First-principles data

zinc blende MgTe (+1% biaxial strain in the (110) plane, other dimensions held) was studied in HSE06@PBE, where its computed band gap equals 3.11 eV. In experiments on unstrained MgTe (F-43m), the band gap is 3.6 eV.

Sr₂ZnO₃ (P3̄m1) was studied in LMBJ, where its mean electron mass equals 0.47 electron masses.